When AgAl4Si (space group P4/mmm, No. 123) is calculated with r²SCAN+rVV10 (remark: doubtful), the N(E) within ~0.2 eV of E_F is 0.321 states/eV per atom.
We ran optPBE-vdW on Sn3NiN (space group Cmcm) and found that its N(E) within ~0.2 eV of E_F is 0.421 states/eV per atom.
When La2InSi (space group Fm-3m, No. 225) (with the lattice vectors of La2InGa) is calculated with rMS-RPBEl, the N(E) within ~0.2 eV of E_F is 0.831 states/eV per atom and the average Fermi velocity is 4.042 10⁵ m/s.
We ran r²SCAN+rVV10 on Sn2TaSe4Te2 (space group P3m1, No. 156) and found that its N(E) within ~0.2 eV of E_F is 0.368 states/eV per atom.
When YTiF6 (space group Fm-3m, No. 225) is calculated with r²SCAN+rVV10 (remark: doubtful: the run may have ended in a false, metastable or unconverged electronic or spin state), the N(E) within ~0.2 eV of E_F is 0.923 states/eV per atom.
When Ni5Al3 (space group Cmmm, No. 65) ((100) in-plane biaxial strain of +2%) is calculated with r²SCAN+rVV10, the N(E) within ~0.2 eV of E_F is 0.512 states/eV per atom, the elastic strain energy is 4.597 meV/atom and the average of the two in-plane principal stresses (tension taken as positive) is 2.384 GPa.
We ran DFT-LDA on orthorhombic copper germanium selenide ((010) in-plane biaxial strain of +0.5%) and found that its N(E) within ~0.2 eV of E_F is 0.161 states/eV per atom.
We ran DFT (PBEsol) on Ti2NbCN2 (space group Imm2, No. 44) and found that its N(E) within ~0.2 eV of E_F is 0.365 states/eV per atom, its G_Hill is 199.1 GPa, its isotropic Young's modulus in the Voigt–Reuss–Hill (VRH) scheme is 488.9 GPa, its direction-averaged Drude plasma frequency is 6.664 eV, its product of resistivity and electron mean free path, averaged over directions is 7.952 10⁻¹⁶ Ω m² and its Poisson's ratio ν_H in the Hill approximation is 0.228.
When Mg2Y2LuIn (space group P-3m1, No. 164) is calculated with PBEsol+SOC, the N(E) within ~0.2 eV of E_F is 0.847 states/eV per atom.
We ran AM05 on NbSiC2 (space group P63mc) and found that its N(E) within ~0.2 eV of E_F is 0.438 states/eV per atom.
When ordered Y2In1.5Ga0.5Se (space group Pm, No. 6) (uniaxial [010] strain of +0.8%) is calculated with HSE06 hybrid DFT, the N(E) within ~0.2 eV of E_F is 0.193 states/eV per atom, the elastic strain energy is 0.495 meV/atom and the uniaxial normal stress (compression negative) is 0.797 GPa.
When ordered RuSi0.5Ge1.5 (space group P3m1, No. 156) is calculated with HSE06 hybrid DFT, the N(E) within ~0.2 eV of E_F is 0.354 states/eV per atom.
When Ca2HfZrSbP3 (space group Pm) (at 2 GPa) is calculated with r²SCAN+rVV10, the N(E) within ~0.2 eV of E_F is 0.145 states/eV per atom.
When LaNiZnGe2 (space group I-4m2) (on the lattice of LaPdZnGe2) is calculated with r2SCAN meta-GGA, the N(E) within ~0.2 eV of E_F is 0.304 states/eV per atom, the direction-averaged Drude plasma frequency is 3.770 eV, the intraband plasma energy for polarisation parallel to the basal plane is 3.986 eV, the c-axis unscreened plasma energy is 3.295 eV, the product of resistivity and electron mean free path, averaged over directions is 21.04 10⁻¹⁶ Ω m² and the in-plane ρ_0 × λ (⊥ c) is 19.87 10⁻¹⁶ Ω m².
When RbNiSe2 (space group I-4m2, No. 119) is calculated with DFT (PBEsol), the N(E) within ~0.2 eV of E_F is 0.716 states/eV per atom, the average Fermi velocity is 3.870 10⁵ m/s, the G_Hill is 22.31 GPa, the isotropic Young's modulus in the Voigt–Reuss–Hill (VRH) scheme is 55.23 GPa, the elastic stiffness constant C11 is 87.93 GPa and the elastic stiffness constant C12 is 11.73 GPa.
We ran DFT (PBEsol) on SiGe4C (space group P3m1, No. 156) (at a pressure of 6 GPa) and found that its N(E) within ~0.2 eV of E_F is 0.129 states/eV per atom.
When CuNiGaAl (space group P4mm, No. 99) is calculated with DFT (PBEsol), the N(E) within ~0.2 eV of E_F is 0.238 states/eV per atom, the average Fermi velocity is 8.641 10⁵ m/s, the G_Hill is 50.94 GPa, the isotropic Young's modulus in the Voigt–Reuss–Hill (VRH) scheme is 137.2 GPa, the elastic stiffness constant C11 is 181.4 GPa and the elastic stiffness constant C12 is 133.4 GPa.
We ran r2SCAN meta-GGA on C15 NbCr2 (space group Fd-3m) (+2.4% uniaxial strain along [110], other dimensions held) and found that its N(E) within ~0.2 eV of E_F is 1.003 states/eV per atom, its elastic strain energy is 7.983 meV/atom and its uniaxial normal stress (compression negative) is 7.659 GPa.
When MgTiZnPt (space group F-43m) is calculated with DFT (PBEsol), the N(E) within ~0.2 eV of E_F is 0.488 states/eV per atom, the average Fermi velocity is 2.887 10⁵ m/s, the G_Hill is 52.97 GPa, the isotropic Young's modulus in the Voigt–Reuss–Hill (VRH) scheme is 140.4 GPa, the direction-averaged Drude plasma frequency is 2.489 eV and the product of resistivity and electron mean free path, averaged over directions is 20.56 10⁻¹⁶ Ω m².
We ran optPBE-vdW on ordered Ti1.5Hf0.5Cu (space group P4/mmm, No. 123) (with the lattice vectors of Sc3HfCu2) and found that its N(E) within ~0.2 eV of E_F is 1.307 states/eV per atom, its spin polarisation near the Fermi level is 0.96 % and its largest single-site spin moment (m_max) is 0.822 Bohr magnetons.
We ran DFT (PBEsol) on Ti4CuAg (space group Cmmm) and found that its N(E) within ~0.2 eV of E_F is 0.635 states/eV per atom.
When Ca2PdCu (space group Fm-3m) is calculated with DFT (PBEsol), the N(E) within ~0.2 eV of E_F is 0.479 states/eV per atom, the average Fermi velocity is 6.531 10⁵ m/s, the G_Hill is 25.03 GPa, the isotropic Young's modulus in the Voigt–Reuss–Hill (VRH) scheme is 64.81 GPa, the elastic stiffness constant C11 is 80.76 GPa and the elastic stiffness constant C12 is 38.60 GPa.
We ran DFT-LDA on gamma′-tetranickel nitride ((001) in-plane biaxial strain of +1.2%) and found that its N(E) within ~0.2 eV of E_F is 1.671 states/eV per atom, its spin polarisation near the Fermi level is -48.70 % and its largest single-site spin moment (m_max) is 0.625 Bohr magnetons.
We ran r2SCAN meta-GGA on SrGe2 (space group R-3m) and found that its N(E) within ~0.2 eV of E_F is 0.139 states/eV per atom, its direction-averaged Drude plasma frequency is 1.667 eV, its c-axis unscreened plasma energy is 2.093 eV, its product of resistivity and electron mean free path, averaged over directions is 87.75 10⁻¹⁶ Ω m², its in-plane ρ_0 × λ (⊥ c) is 104.1 10⁻¹⁶ Ω m² and its ρ × λ parallel to the c axis is 66.82 10⁻¹⁶ Ω m².
We ran HSE03 on MgTaAu2 (space group P4/mmm, No. 123) (with the lattice vectors of MgTaIr2) and found that its N(E) within ~0.2 eV of E_F is 0.490 states/eV per atom and its average Fermi velocity is 7.181 10⁵ m/s.
We ran r2SCAN meta-GGA on PtAlF6 (space group C2/m, No. 12) (with the lattice vectors of PtInF6) (remark: doubtful: the average over energy may be far from the value at the Fermi level itself, and can even change the other way) and found that its N(E) within ~0.2 eV of E_F is 0.690 states/eV per atom.
When Ca2FeCo3Si2P2 (space group C2, No. 5) ((001) in-plane biaxial strain of -2.4%) is calculated with LAK, the N(E) within ~0.2 eV of E_F is 0.355 states/eV per atom.
When scandium monotelluride (space group P63/mmc, No. 194) ((0001) in-plane biaxial strain of +1.6%, no out-of-plane cell relaxation) is calculated with r2SCAN meta-GGA, the N(E) within ~0.2 eV of E_F is 0.630 states/eV per atom, the elastic strain energy is 5.686 meV/atom and the average of the two in-plane principal stresses (tension taken as positive) is 2.156 GPa.
When SrRuO3 (space group I4/mcm) (-1% biaxial strain in the (110) plane) is calculated with HSE06 hybrid DFT, the N(E) within ~0.2 eV of E_F is 0.137 states/eV per atom, the spin polarisation near the Fermi level is -100 %, the largest single-site spin moment (m_max) is 1.253 Bohr magnetons, the elastic strain energy is 1.797 meV/atom and the average of the two in-plane principal stresses (tension taken as positive) is -4.730 GPa. In the lab, unstrained SrRuO3 (Pnma) shows an ordered moment of 1.4 μB (for Ru, neutron powder diffraction).
We ran OFR2 on TiMoPtAl3 (space group Amm2, No. 38) and found that its N(E) within ~0.2 eV of E_F is 0.307 states/eV per atom.
We ran DFT-LDA on BaIr (space group P63/mmc, No. 194) and found that its N(E) within ~0.2 eV of E_F is 0.444 states/eV per atom and its average Fermi velocity is 6.808 10⁵ m/s.
When Pb3Te4 (space group R-3m, No. 166) is calculated with r²SCAN+rVV10, the N(E) within ~0.2 eV of E_F is 0.632 states/eV per atom.